Computed values

PtRu3 [R-3m, No. 166], -4.5% uniaxial strain along [1-100] / MACE-MPA-0 (machine-learned potential) / average volume per atom: 14 Å3/atom
rutile HfO2 [P42/mnm, No. 136] / DFT-LDA / calculated lowest direct bandgap: 3.877 eV; vs observed: HfO2 (monoclinic, P21/c): smallest direct gap = 5.61 eV (powder, 300 K, diffuse reflectance)
Y2Ga3N5 [Immm, No. 71] / GGA-PBEsol / average volume per atom: 12 Å3/atom
WTe2, freestanding sheet, +1% uniaxial strain in its plane, at right angles to a shortest lattice vector / WC / E_vac − EF: 4.4 eV
K3ZnH5 [I4/mcm, No. 140], +1.5% biaxial strain in the (001) plane / GGA-PBEsol / strain perpendicular to the (001) plane: -0.935 %
GeSc2Se2Te2 [Imm2, No. 44] / GGA-PBE (remark: doubtful: it includes the strain energy of another functional's geometry) / formation energy from the elements: -1.0 eV per atom
AlBN2 [P3m1, No. 156], +3% biaxial strain in the (0001) plane, other dimensions held / r²SCAN (remark: doubtful) / me*: 0.92 m0
Pb3Ti2O7 [I4/mmm], on the lattice of Pb3Zr2O7 / GGA-PBEsol / calculated VBM–CBM gap: 1.8 eV
AuI [P42/ncm, No. 138], +1.5% biaxial strain in the (001) plane / PBE+D3(BJ) / lowest Γ-point phonon frequency excluding acoustic modes (imaginary reported as negative): 19.62 cm⁻¹ / orientationally averaged electronic relative permittivity εr,∞: 7.264 / polarization-averaged long-wavelength refractive index: 2.695
MnFeNi6 [Fm-3m, No. 225] / DFT-LDA / magnetization M: 1.2 μB/atom
hexagonal CsMgCl3 / r²SCAN / mh* (harmonic average over directions): 2.328 m0
Janus SnSSe, +0.75% biaxial strain in the (0001) plane / LDA (VWN) / me*: 0.30 m0